When ZrCo4Cu in F-43m (noncollinear tetrahedral spin configuration) is calculated with HSE, the electronic DOS in a window of about ±0.2 eV centered on the Fermi energy is 0.409 states/eV per atom and the maximum site-projected spin moment is 1.411 μ_B.
We ran DFT-LDA on Sc4AuAg2Cd in R-3m (ε_[0001] = +3%, uniaxial) and found that its electronic DOS in a window of about ±0.2 eV centered on the Fermi energy is 0.971 states/eV per atom.
We ran GGA-PBEsol on NbWO4 in Cmmm and found that its electronic DOS in a window of about ±0.2 eV centered on the Fermi energy is 0.473 states/eV per atom.
When Rh5Pt in Cmmm is calculated with AM05, the electronic DOS in a window of about ±0.2 eV centered on the Fermi energy is 1.456 states/eV per atom.
When Ti4W5 in I4/mmm (ε_[100] = +2.4%, uniaxial) is calculated with r²SCAN, the electronic DOS in a window of about ±0.2 eV centered on the Fermi energy is 1.155 states/eV per atom, the elastic strain energy is 5.093 meV/atom and the tension-positive uniaxial stress is 4.399 GPa.
We ran r²SCAN on Nb5Ag2 in I4/mmm and found that its electronic DOS in a window of about ±0.2 eV centered on the Fermi energy is 0.828 states/eV per atom.
We ran MN15-L on A15 Cr3Pt in Pm-3n and found that its electronic DOS in a window of about ±0.2 eV centered on the Fermi energy is 1.343 states/eV per atom.
We ran MS-PBEl on HfMnAg in I4mm and found that its electronic DOS in a window of about ±0.2 eV centered on the Fermi energy is 0.630 states/eV per atom, its average v_F is 3.884 10⁵ m/s, its spin polarisation in the vicinity of the Fermi level is -53.67 % and its maximum site-projected spin moment is 3.584 μ_B.
We ran r2SCAN+rVV10 on VSnS2Se2 in P-3m1 (on the lattice of NbSnS2Se2) and found that its electronic DOS in a window of about ±0.2 eV centered on the Fermi energy is 0.290 states/eV per atom, its spin polarisation in the vicinity of the Fermi level is 84.99 % and its maximum site-projected spin moment is 1.398 μ_B.
We ran PBEsol+SOC on Mn4AlC2As in P-6m2 (treated as non-magnetic) and found that its electronic DOS in a window of about ±0.2 eV centered on the Fermi energy is 1.110 states/eV per atom.
We ran PBEsol+SOC on Dy2BiO2 in I4/mmm (P = 2.5 GPa) and found that its electronic DOS in a window of about ±0.2 eV centered on the Fermi energy is 2.301 states/eV per atom, its maximum site-projected spin moment is 4.659 μ_B and its magnitude of the largest atomic orbital magnetic moment is 2.884 μ_B.
When Nb3MoRu2 in P4/mmm (-2% isotropic strain within the (001) plane) is calculated with GGA-PBEsol, the electronic DOS in a window of about ±0.2 eV centered on the Fermi energy is 0.807 states/eV per atom and the average of the two in-plane principal stresses (tension taken as positive) is -7.177 GPa.
When RbMnSb in P4/nmm is calculated with r²SCAN (remark: not the ground state), the electronic DOS in a window of about ±0.2 eV centered on the Fermi energy is 0.266 states/eV per atom, the spin polarisation in the vicinity of the Fermi level is -74.10 % and the maximum site-projected spin moment is 4.406 μ_B. In the lab, it shows an ordered moment of 4.22 μB (for Mn, at 9.9 K, by neutron diffraction).
When SiTe3 in P4/mmm is calculated with HSE (remark: doubtful), the electronic DOS in a window of about ±0.2 eV centered on the Fermi energy is 0.337 states/eV per atom and the average v_F is 13.23 10⁵ m/s.
When ordered Sn0.3Ge0.7 in I-4m2 is calculated with r2SCAN+rVV10, the electronic DOS in a window of about ±0.2 eV centered on the Fermi energy is 0.065 states/eV per atom.
When NbSn2S4Se2 in P3m1 is calculated with BEEF-vdW, the electronic DOS in a window of about ±0.2 eV centered on the Fermi energy is 0.371 states/eV per atom.